Simulation summary

According to GFN1-xTB (tight binding), AlB3As4 in Imm2, no. 44 (remark: doubtful: it relaxed to a cell whose proportions differ from the given one's by over 8%) has a V/N of 17.2 Å^3/atom.

According to WC, B5P3Sb2 in R3m, no. 160 has a V/N of 14.3 Å^3/atom.

According to MACE-MPA-0 (machine-learned potential), the Co-Ni-Cu compound Co3Ni4Cu in P3m1, no. 156 has a V/N of 11.1 Å^3/atom.

According to DFT-PBEsol, Ga4As3P in Cm, no. 8 (ε_biax = -1% in the (001) plane) has a V/N of 21.7 Å^3/atom.

According to PBE+D3(BJ), the zinc chloride ZnCl2 in Ibam, no. 72 has a V/N of 25.9 Å^3/atom. In experiments on ZnCl2 (P21/c), the volume is 25.33 Å³/atom (diffraction).

According to PET-OMat-S (machine-learned potential), the gallium aluminum nitride Ga5AlN6 in Cm, no. 8 has a V/N of 11.6 Å^3/atom.

According to PET-OMat-S+D3(BJ) (machine-learned potential), HInO2 in Pa-3 has a V/N of 9.6 Å^3/atom. Measurements on HInO2 (Pmn21) find a volume of 9.80 Å³/atom (diffraction).

At the DFT-PBE level, TiGe3 in Pm-3n shows a V/N of 17.4 Å^3/atom.

According to PBE+D3(BJ), delafossite CuInO2 in R-3m (+1% biaxial strain in the (10-10) plane) has a V/N of 14.0 Å^3/atom. Experiment gives unstrained CuInO2 (R-3m) a volume of 13.60 Å³/atom (diffraction).

At the DFT-PBE level, the indium gallium antimonide InGa2Sb3 in P3m1, no. 156 (P = 1.5 GPa) shows a V/N of 31.6 Å^3/atom.

At the revPBE level, the scandium gallium aluminum nitride ScGaAlN3 in I4mm, no. 107 (ε_biax = -1% in the (001) plane) shows a V/N of 10.1 Å^3/atom.

At the PET-MAD-S 1.6 (machine-learned potential) level, K2TaNbO6 in P4mm (+0.75% uniaxial strain along [100]) shows a V/N of 13.0 Å^3/atom.